Calculated properties

Formula; Space group; Case; Method; Result; experimental value
TiTa2NbN4; #10; constrained to the ZrTa2NbN4 lattice; PW91; density of states within about 0.2 eV of the Fermi level 0.467 states/eV per atom; -
Al2NbRu3; #123; -; GGA-PBEsol; "density of states within about 0.2 eV of the Fermi level 0.404 states/eV per atom; Drude plasma energy (mean over directions) 4.912 eV; Drude plasma energy (in the basal plane) 4.992 eV; Drude plasma energy (along c) 4.748 eV; resistivity times mean free path, ρλ (mean over directions) 12.82 10⁻¹⁶ Ω m²; resistivity times mean free path, ρλ (in the basal plane) 13.34 10⁻¹⁶ Ω m²"; -
Co; #225; -; GGA-PBEsol; "density of states within about 0.2 eV of the Fermi level 1.138 states/eV per atom; mean Fermi velocity 3.768 10⁵ m/s; spin polarisation near the Fermi level -74.08 %; shear modulus (Hill average) 114.6 GPa; Young's modulus (Hill average) 296.8 GPa; elastic constant C11 331.5 GPa"; "Young's modulus 199.7 GPa (β (fcc), 298 K), C11 225 GPa (298 K); Co (P63/mmc): shear modulus 76.5 GPa"
HfNbO4; #115; -; GGA-PBE; density of states within about 0.2 eV of the Fermi level 0.654 states/eV per atom; -
PbGeAs2; #160; -; GGA-PBE; density of states within about 0.2 eV of the Fermi level 0.451 states/eV per atom; -
Ag2In; #194; -; r²SCAN; density of states within about 0.2 eV of the Fermi level 0.249 states/eV per atom; -
ZrTa3Si4; Pmm2; -; DFT-LDA; density of states within about 0.2 eV of the Fermi level 0.429 states/eV per atom; -
Li; Fm-3m; -; GGA-PBE; "density of states within about 0.2 eV of the Fermi level 0.499 states/eV per atom; mean Fermi velocity 7.899 10⁵ m/s; Drude plasma energy (mean over directions) 6.644 eV; resistivity times mean free path, ρλ (mean over directions) 9.363 10⁻¹⁶ Ω m²"; Li (Im-3m): plasma energy 6.4 eV (by fitting optical data)
ZrWTe4; #10; -; WC; density of states within about 0.2 eV of the Fermi level 0.656 states/eV per atom; -
Heusler ZrCu2Al; -; -; GGA-PBE; "density of states within about 0.2 eV of the Fermi level 0.322 states/eV per atom; mean Fermi velocity 7.025 10⁵ m/s; shear modulus (Hill average) 47.14 GPa; Young's modulus (Hill average) 126.0 GPa; elastic constant C11 168.8 GPa; elastic constant C12 108.7 GPa"; -
VWSSe3; P3m1; +3% biaxial strain in the (0001) plane, other dimensions held; PBE+D3(BJ); "density of states within about 0.2 eV of the Fermi level 0.192 states/eV per atom; spin polarisation near the Fermi level -47.87 %; largest spin moment on one atom 0.880 μB; energy relative to the unstrained cell 21.92 meV/atom; mean in-plane stress, positive in tension 6.071 GPa"; -
Pt2Si; #139; [001] axis strained by +1.5%, remaining dimensions unchanged; GGA-PBE; "density of states within about 0.2 eV of the Fermi level 0.251 states/eV per atom; mean Fermi velocity 10.66 10⁵ m/s; energy relative to the unstrained cell 2.812 meV/atom; uniaxial stress, positive in tension 3.792 GPa"; -